Computed values

## stannite Cu2CdSnS4 [I-42m], at 6 GPa
HSE results
a-axis lattice constant: 5.492 Å
unit-cell parameter c: 10.59 Å
ρ: 5.059 g/cm³
average nearest-neighbour interatomic distance: 2.314 Å
shortest bond length from Cd to its first coordination sphere: 2.486 Å
maximum distance from Cd to its first-shell neighbors: 2.486 Å
measured: Cu2CdSnS4 (stannite, I-42m) at ambient pressure: a = 5.586, c = 10.834 Å (300 K); Cu2CdSnS4 (tetragonal, I-42m) at ambient pressure: density 4.77 g/cm³ (X-ray density)

## Al2InN5Sc2 [R-3m]
r²SCAN results
a-axis lattice constant: 3.085 Å
unit-cell parameter c: 37.90 Å
ρ: 5.243 g/cm³
average nearest-neighbour interatomic distance: 2.154 Å
shortest bond length from Sc to its first coordination sphere: 2.219 Å
maximum distance from Sc to its first-shell neighbors: 2.219 Å

## GaAlN2 [P-4m2]
r²SCAN results
a-axis lattice constant: 3.140 Å
unit-cell parameter c: 8.855 Å
ρ: 4.744 g/cm³
average nearest-neighbour interatomic distance: 1.913 Å
shortest bond length from N to its first coordination sphere: 1.892 Å
maximum distance from N to its first-shell neighbors: 1.950 Å

## wurtzite MgTe
r²SCAN results
a-axis lattice constant: 4.573 Å
unit-cell parameter c: 7.451 Å
ρ: 3.739 g/cm³
average nearest-neighbour interatomic distance: 2.797 Å
average bond length from Mg to its 4 closest atoms: 2.798 Å
measured: a = 4.53, c = 7.406 Å (wurtzite, 300 K), density 3.86 g/cm³ (wurtzite, calculated (X-ray) density)

## Ti2Ni [I4/mmm], +2.4% biaxial strain in the (001) plane
r²SCAN results
a-axis lattice constant: 3.064 Å
unit-cell parameter c: 9.425 Å
ρ: 5.798 g/cm³
average nearest-neighbour interatomic distance: 2.626 Å
shortest bond length from Ti to its first coordination sphere: 2.626 Å
maximum distance from Ti to its first-shell neighbors: 3.228 Å

## HgPSb [Cm], uniaxial strain ε = -0.8% along [010]
r2SCAN+D3(BJ) results
a-axis lattice constant: 6.403 Å
b-axis lattice constant: 3.664 Å
unit-cell parameter c: 7.499 Å
ρ: 6.950 g/cm³
average nearest-neighbour interatomic distance: 2.839 Å
shortest bond length from Hg to its first coordination sphere: 3.396 Å

## Al2InN3 [P3m1], uniaxial strain ε = -1.5% along [0001]
r²SCAN results
a-axis lattice constant: 3.237 Å
unit-cell parameter c: 7.904 Å
ρ: 4.880 g/cm³
average nearest-neighbour interatomic distance: 1.907 Å
shortest bond length from Al to its first coordination sphere: 1.840 Å
maximum distance from Al to its first-shell neighbors: 1.956 Å

## antiperovskite AlCSc3
r²SCAN results
a-axis lattice constant: 4.502 Å
ρ: 3.163 g/cm³
average nearest-neighbour interatomic distance: 2.438 Å
measured: a = 4.48 Å (powder)

## BaCu4Sb4Sr3 [C2/m]
r²SCAN results
a-axis lattice constant: 19.78 Å
b-axis lattice constant: 4.532 Å
unit-cell parameter c: 7.848 Å
ρ: 5.871 g/cm³
average nearest-neighbour interatomic distance: 2.886 Å
lattice angle β of the conventional cell: 113.4 °

## ordered Mg0.75Zn0.25Te [P-43m], biaxially strained by +3% in the (111) plane
r²SCAN results
a-axis lattice constant: 6.463 Å
ρ: 3.998 g/cm³
average nearest-neighbour interatomic distance: 2.740 Å
shortest bond length from Te to its first coordination sphere: 2.677 Å
maximum distance from Te to its first-shell neighbors: 2.841 Å
lattice strain perpendicular to the (111) planes: -2.195 %

## LiNbO2 [R3m]
r²SCAN results
a-axis lattice constant: 2.896 Å
unit-cell parameter c: 15.90 Å
ρ: 5.687 g/cm³
average nearest-neighbour interatomic distance: 2.107 Å
average bond length from Li to its 6 closest atoms: 2.132 Å

## hafnon (HfO4Si)
r²SCAN results
a-axis lattice constant: 6.556 Å
unit-cell parameter c: 5.966 Å
ρ: 7.009 g/cm³
average nearest-neighbour interatomic distance: 1.704 Å
shortest bond length from O to its first coordination sphere: 1.624 Å
maximum distance from O to its first-shell neighbors: 1.624 Å
measured: a = 6.58, c = 5.98 Å (hafnon, zircon type, X-ray diffraction), density 6.976 g/cm³ (hafnon, X-ray)

## PdAuIn2 [P4/mmm], at 10 GPa
r²SCAN results
a-axis lattice constant: 3.255 Å
unit-cell parameter c: 6.545 Å
ρ: 12.76 g/cm³
average nearest-neighbour interatomic distance: 2.803 Å
shortest bond length from Pd to its first coordination sphere: 2.782 Å
maximum distance from Pd to its first-shell neighbors: 2.782 Å

## Zr2SbP [P63/mmc]
r²SCAN results
a-axis lattice constant: 3.844 Å
unit-cell parameter c: 13.32 Å
ρ: 6.532 g/cm³
average nearest-neighbour interatomic distance: 2.696 Å

## WFe2Ni [P4/mmm], at 5 GPa
r²SCAN results
a-axis lattice constant: 3.582 Å
unit-cell parameter c: 3.622 Å
ρ: 12.66 g/cm³
average nearest-neighbour interatomic distance: 2.533 Å
shortest bond length from W to its first coordination sphere: 2.533 Å
maximum distance from W to its first-shell neighbors: 2.547 Å

## Cl6Cu2InTl [R-3]
HSE results
a-axis lattice constant: 6.756 Å
unit-cell parameter c: 21.71 Å
ρ: 3.825 g/cm³
average nearest-neighbour interatomic distance: 2.389 Å
shortest bond length from Tl to its first coordination sphere: 3.259 Å
maximum distance from Tl to its first-shell neighbors: 3.259 Å

## chalcopyrite-type P2SnZn, uniaxial strain ε = +3% along [110]
r²SCAN results
a-axis lattice constant: 5.736 Å
unit-cell parameter c: 11.16 Å
ρ: 4.452 g/cm³
average nearest-neighbour interatomic distance: 2.418 Å
shortest bond length from Zn to its first coordination sphere: 2.383 Å
maximum distance from Zn to its first-shell neighbors: 2.409 Å
measured: unstrained P2SnZn (I-42d): a = 5.651 Å; unstrained P2SnZn (chalcopyrite, I-42d): density 4.53 g/cm³ (from lattice constants)

## CGe4Si [I-4m2], at a pressure of 3 GPa
r²SCAN results
a-axis lattice constant: 3.679 Å
unit-cell parameter c: 15.82 Å
ρ: 5.129 g/cm³
average nearest-neighbour interatomic distance: 2.219 Å
average distance from the Si site to its 4 nearest neighbors: 2.320 Å

## IO6PtRb [P312], biaxially strained by +1.6% in the (11-20) plane
r²SCAN results
a-axis lattice constant: 5.238 Å
unit-cell parameter c: 6.511 Å
ρ: 5.476 g/cm³
average nearest-neighbour interatomic distance: 2.036 Å
shortest bond length from Rb to its first coordination sphere: 2.907 Å
maximum distance from Rb to its first-shell neighbors: 2.915 Å

## CNb2 [P-3m1]
r²SCAN results
a-axis lattice constant: 3.133 Å
unit-cell parameter c: 4.983 Å
ρ: 7.754 g/cm³
average nearest-neighbour interatomic distance: 2.197 Å
measured: a = 3.122, c = 4.964 Å (Mo2C type), density 7.85 g/cm³ (Mo2C type, x-ray)

## Be2CuGaS4 [I-42m]
r²SCAN results
a-axis lattice constant: 5.076 Å
unit-cell parameter c: 10.20 Å
ρ: 3.532 g/cm³
average nearest-neighbour interatomic distance: 2.170 Å

## Sn2TaV [I4mm], at a pressure of 1 GPa
r²SCAN results
a-axis lattice constant: 3.313 Å
unit-cell parameter c: 14.99 Å
ρ: 9.470 g/cm³
average nearest-neighbour interatomic distance: 2.765 Å
shortest bond length from Sn to its first coordination sphere: 2.840 Å
maximum distance from Sn to its first-shell neighbors: 3.313 Å

## HfPt2Se6 [P-3m1], at a pressure of 8 GPa
r2SCAN+D3(BJ) results
a-axis lattice constant: 3.662 Å
unit-cell parameter c: 15.24 Å
ρ: 9.780 g/cm³
average nearest-neighbour interatomic distance: 2.527 Å
average distance from the Hf site to its 6 nearest neighbors: 2.631 Å

## HfPtS8Sn2 [C2/m], biaxially strained by +3% in the (100) plane
HSE results
a-axis lattice constant: 12.37 Å
b-axis lattice constant: 7.607 Å
unit-cell parameter c: 7.339 Å
ρ: 5.105 g/cm³
average nearest-neighbour interatomic distance: 2.455 Å
shortest bond length from Sn to its first coordination sphere: 2.543 Å

## As2AuCs4Cu [C2/m], at a pressure of 6 GPa
r²SCAN results
a-axis lattice constant: 7.492 Å
b-axis lattice constant: 10.52 Å
unit-cell parameter c: 5.947 Å
ρ: 6.675 g/cm³
average nearest-neighbour interatomic distance: 2.922 Å
shortest bond length from Cs to its first coordination sphere: 3.506 Å

## As3Ga4InP2 [R3m], biaxially strained by +2.4% in the (0001) plane
HSE results
a-axis lattice constant: 4.114 Å
unit-cell parameter c: 48.77 Å
ρ: 4.742 g/cm³
average nearest-neighbour interatomic distance: 2.436 Å
shortest bond length from As to its first coordination sphere: 2.462 Å
maximum distance from As to its first-shell neighbors: 2.642 Å

## O2SSc2 [P-3m1]
r²SCAN results
a-axis lattice constant: 3.541 Å
unit-cell parameter c: 6.268 Å
ρ: 3.757 g/cm³
average nearest-neighbour interatomic distance: 2.233 Å

## TiPdNiGa [F-43m]
r²SCAN results
a-axis lattice constant: 6.037 Å
ρ: 8.532 g/cm³
average nearest-neighbour interatomic distance: 2.614 Å

## MgCd2ZnSe4 [Pm], at 2 GPa
r²SCAN results
a-axis lattice constant: 6.841 Å
b-axis lattice constant: 4.159 Å
unit-cell parameter c: 7.233 Å
ρ: 5.086 g/cm³
average nearest-neighbour interatomic distance: 2.511 Å
shortest bond length from Mg to its first coordination sphere: 2.536 Å

## Al8NP7 [P-4m2], at a pressure of 6 GPa
r²SCAN results
a-axis lattice constant: 7.415 Å
unit-cell parameter c: 5.195 Å
ρ: 2.597 g/cm³
average nearest-neighbour interatomic distance: 2.188 Å
shortest bond length from Al to its first coordination sphere: 1.950 Å
maximum distance from Al to its first-shell neighbors: 2.339 Å

## FeHf2Mn3 [R-3m]
GGA-PBEsol results
a-axis lattice constant: 4.823 Å
unit-cell parameter c: 12.10 Å
ρ: 11.80 g/cm³
average nearest-neighbour interatomic distance: 2.558 Å
shortest bond length from Mn to its first coordination sphere: 2.412 Å
maximum distance from Mn to its first-shell neighbors: 2.451 Å

## AuHfZr4 [P4/mmm]
r²SCAN results
a-axis lattice constant: 3.226 Å
unit-cell parameter c: 12.71 Å
ρ: 9.293 g/cm³
average nearest-neighbour interatomic distance: 3.079 Å
average bond length from Au to its 12 closest atoms: 3.063 Å